Computed values

Nb4Ru2Mo3 in P-3m1 was studied in r2SCAN, where its calculated bandgap equals 0.0 eV.
ZrTiCu4In2 in P4/mmm was studied in HSEsol (remark: without LO-TO splitting), where its highest phonon wavenumber at q = 0 (without LO–TO splitting) equals 245 cm-1.
zirconium germanate in I4_1/a was studied in r2SCAN, where its lattice parameter a equals 4.873 angstrom, its length of lattice vector c equals 10.59 angstrom, its density equals 6.017 g cm⁻³ and its average nearest-neighbour interatomic distance equals 1.833 angstrom. Experiment gives it a = 4.866, c = 10.55 Å.
BAl4Sb3As2 in R3m was studied in PBEsol, where its volume per atom equals 25 Å^3/atom.
Within PET-OMat-S (machine-learned potential), GaSb in Fm-3m is found to have a volume per atom of 24 Å^3/atom.
Y3PtZn2 in P4/mmm was studied in WC, where its volume per atom equals 21 Å^3/atom.
Within r²SCAN+D3(BJ), Zr2SSe2Te in Pm (+1.6% uniaxial strain along [001]) (remark: doubtful: the gap is so narrow that the bands may be crossed or inverted) is found to have a calculated minimum vertical band gap of 0.291 eV.
Within r²SCAN+D3(BJ)-ATM, CaO3 in Aea2 is found to have an ε(0) of 9.
Within r²SCAN+D3(BJ)-ATM, K4H2SeSI2 in Pm is found to have a calculated bandgap of 3.9 eV.
BaCd4La in F-43m was studied in HSE06, where its DOS within ~0.2 eV of EF equals 0.611 states/eV per atom.
InAl4N2P3 in R3m (+2% biaxial strain in the (10-10) plane) was studied in r²SCAN+rVV10, where its E_strained − E_unstrained equals 8.745 meV per atom and its avg. in-plane stress (+ = tension) equals 3.974 GPa.
Within r2SCAN, MgLa2SiO6 in C2/m is found to have an electron band mass of 0.69 m_e.
Within MACE-MPA-0 (machine-learned potential), epsilon-indium sulfide (-3% biaxial strain in the (11-20) plane) (remark: without LO-TO splitting) is found to have a highest phonon wavenumber at q = 0 (without LO–TO splitting) of 333 cm-1. Experimentally, unstrained In2S3 (beta, I41/amd) has a highest zone-centre phonon of 368 cm⁻¹ (300 K, Raman).
Within LDA, InGaAlN3 in P3m1 is found to have a volume per atom of 12 Å^3/atom.
ScGa4AlP6 in P3m1 was studied in PBEsol, where its lowest zone-center optical phonon frequency (negative if imaginary) equals 17.92 cm-1, its mean clamped-ion dielectric constant equals 10.34, its orientationally averaged refractive index in the long-wavelength limit equals 3.216 and its Δn (ne − no) equals 0.017.
Within PBEsol, Y2ZrScP2 in Immm (+1.6% biaxial strain in the (001) plane, other dimensions held) is found to have a lowest zone-center optical phonon frequency (negative if imaginary) of 118.3 cm-1.